Simulation summary

We ran DFT (LDA) on NiCu2Al (F-43m) and found that its density of states N(E) averaged over approximately E_F ± 0.2 eV is 0.390 states/eV per atom and its mean Fermi speed is 8.320 10⁵ m/s.
When rubidium (Rb) (#229) (at 3 GPa) is calculated with DFT-PBEsol, the density of states N(E) averaged over approximately E_F ± 0.2 eV is 0.920 states/eV per atom, the mean Fermi speed is 5.986 10⁵ m/s, the orientationally averaged unscreened plasma frequency is 4.142 eV and the ρ × λ (directional average) is 17.98 10⁻¹⁶ Ω m². Measurements on Rb (Im-3m) at ambient pressure find a plasma energy of 3.65 eV (from optical plasma edge, core polarisation neglected).
We ran DFT-PBEsol on L12 Pt3Y (Pm-3m) and found that its density of states N(E) averaged over approximately E_F ± 0.2 eV is 0.685 states/eV per atom, its mean Fermi speed is 4.065 10⁵ m/s, its orientationally averaged unscreened plasma frequency is 4.993 eV and its ρ × λ (directional average) is 10.21 10⁻¹⁶ Ω m².
We ran DFT-PBEsol on α-tin (-0.5% biaxial strain in the (001) plane) and found that its density of states N(E) averaged over approximately E_F ± 0.2 eV is 0.067 states/eV per atom, its modulus of rigidity (Hill average) is 21.82 GPa, its modulus of elasticity (Hill average) is 56.05 GPa, its VRH Poisson's ratio is 0.284, its longitudinal sound speed in the polycrystalline material is 3.567 km/s and its polycrystalline transverse sound velocity is 1.959 km/s. In experiments on unstrained Sn (I41/amd), the longitudinal speed of sound is 3320 m/s (298 K, rolled) and the transverse speed of sound is 1.67 km/s (polycrystal, 295 K). In experiments on unstrained Sn (beta (white tin), I41/amd), the Poisson's ratio is 0.33. In experiments on unstrained Sn (tetragonal, I41/amd), the shear modulus is 20.4 GPa (polycrystal). In experiments on unstrained Sn (β, I41/amd), the Young's modulus is 49.9 GPa (293 K).
When AlRhRuTa (#99) is calculated with DFT-PBEsol, the density of states N(E) averaged over approximately E_F ± 0.2 eV is 0.586 states/eV per atom, the mean Fermi speed is 4.422 10⁵ m/s, the modulus of rigidity (Hill average) is 95.14 GPa, the modulus of elasticity (Hill average) is 251.5 GPa, the elastic modulus C11 is 354.7 GPa and the elastic modulus C12 is 151.6 GPa.
We ran DFT-r2SCAN on VWSi (F-43m) and found that its density of states N(E) averaged over approximately E_F ± 0.2 eV is 0.616 states/eV per atom, its mean Fermi speed is 3.975 10⁵ m/s, its near-E_F spin polarization is -21.54 % and its max. atomic spin moment m_s is 1.516 μ_B.
When PtAg (#164) (on the lattice of AgAl) is calculated with DFT-PBEsol, the density of states N(E) averaged over approximately E_F ± 0.2 eV is 0.858 states/eV per atom.
When WC-type molybdenum monocarbide (at 10 GPa) is calculated with DFT-PBE, the density of states N(E) averaged over approximately E_F ± 0.2 eV is 0.205 states/eV per atom and the mean Fermi speed is 5.746 10⁵ m/s.
We ran RPBE+SOC on hexagonal palladium monotelluride and found that its density of states N(E) averaged over approximately E_F ± 0.2 eV is 0.504 states/eV per atom and its mean Fermi speed is 5.507 10⁵ m/s.
When barium metal (Ba) (#229) (+2.4% uniaxial strain along [111], other dimensions held) is calculated with DFT-PBEsol, the density of states N(E) averaged over approximately E_F ± 0.2 eV is 1.237 states/eV per atom, the mean Fermi speed is 3.855 10⁵ m/s, the orientationally averaged unscreened plasma frequency is 2.931 eV, the Drude ħω_p (ab-plane component) is 2.901 eV, the ω_p ∥ c is 2.991 eV and the ρ × λ (directional average) is 23.86 10⁻¹⁶ Ω m².
When Al2PtIr (#123) is calculated with revTPSS, the density of states N(E) averaged over approximately E_F ± 0.2 eV is 0.227 states/eV per atom, the mean Fermi speed is 9.006 10⁵ m/s, the orientationally averaged unscreened plasma frequency is 6.399 eV, the Drude ħω_p (ab-plane component) is 5.153 eV, the ω_p ∥ c is 8.351 eV and the ρ × λ (directional average) is 12.70 10⁻¹⁶ Ω m².
When SrGe2 (P6/mmm) is calculated with DFT-PBE, the density of states N(E) averaged over approximately E_F ± 0.2 eV is 0.431 states/eV per atom and the mean Fermi speed is 7.628 10⁵ m/s.
When Pb2Si (#225) is calculated with RPBE, the density of states N(E) averaged over approximately E_F ± 0.2 eV is 0.392 states/eV per atom and the mean Fermi speed is 6.983 10⁵ m/s.
When δ-SnAu is calculated with PBEsol+D3(BJ), the density of states N(E) averaged over approximately E_F ± 0.2 eV is 0.320 states/eV per atom and the mean Fermi speed is 11.59 10⁵ m/s.
We ran DFT-PBE on Pd (Fm-3m) (at 6 GPa) and found that its density of states N(E) averaged over approximately E_F ± 0.2 eV is 2.034 states/eV per atom and its mean Fermi speed is 3.043 10⁵ m/s.
When tantalum metal (Ta) (#229) (-1.5% biaxial strain in the (001) plane) is calculated with DFT-r2SCAN, the density of states N(E) averaged over approximately E_F ± 0.2 eV is 1.245 states/eV per atom, the mean Fermi speed is 6.230 10⁵ m/s, the orientationally averaged unscreened plasma frequency is 8.942 eV, the Drude ħω_p (ab-plane component) is 9.052 eV, the ω_p ∥ c is 8.719 eV and the ρ × λ (directional average) is 4.305 10⁻¹⁶ Ω m². Experiment gives unstrained Ta (Im-3m) a plasma energy of 6.2 eV.
When PdAuInSb (#156) is calculated with PW91, the density of states N(E) averaged over approximately E_F ± 0.2 eV is 0.364 states/eV per atom and the mean Fermi speed is 8.243 10⁵ m/s.
We ran AM05 on hcp rhenium and found that its density of states N(E) averaged over approximately E_F ± 0.2 eV is 0.849 states/eV per atom and its mean Fermi speed is 5.481 10⁵ m/s.
When Al3Pt2 (#164) (-1.5% biaxial strain in the (0001) plane) is calculated with PW91, the density of states N(E) averaged over approximately E_F ± 0.2 eV is 0.176 states/eV per atom, the strain energy is 6.187 meV/atom and the mean in-plane stress σ_∥ (positive = tensile) is -3.930 GPa.
We ran DFT-PBEsol on B1 niobium monocarbide (+0.75% uniaxial strain along [001]) and found that its density of states N(E) averaged over approximately E_F ± 0.2 eV is 0.364 states/eV per atom, its mean Fermi speed is 8.144 10⁵ m/s, its orientationally averaged unscreened plasma frequency is 7.546 eV, its Drude ħω_p (ab-plane component) is 7.566 eV, its ω_p ∥ c is 7.506 eV and its ρ × λ (directional average) is 7.103 10⁻¹⁶ Ω m².
We ran DFT-r2SCAN on fluorite-type CoSi2 (Fm-3m) (-2% uniaxial strain along [001]) and found that its density of states N(E) averaged over approximately E_F ± 0.2 eV is 0.320 states/eV per atom, its mean Fermi speed is 7.838 10⁵ m/s, its orientationally averaged unscreened plasma frequency is 6.572 eV, its Drude ħω_p (ab-plane component) is 6.634 eV, its ω_p ∥ c is 6.446 eV and its ρ × λ (directional average) is 9.285 10⁻¹⁶ Ω m². Experiment gives unstrained CoSi2 (Fm-3m) a plasma energy of 5.8 eV (optical).
We ran DFT-PBE on RuZr2C (#194) and found that its density of states N(E) averaged over approximately E_F ± 0.2 eV is 0.675 states/eV per atom.
When WZrC2 (#187) is calculated with r2SCAN+rVV10, the density of states N(E) averaged over approximately E_F ± 0.2 eV is 0.148 states/eV per atom.
When L12 ScAl3 (Pm-3m) is calculated with DFT-r2SCAN, the density of states N(E) averaged over approximately E_F ± 0.2 eV is 0.290 states/eV per atom.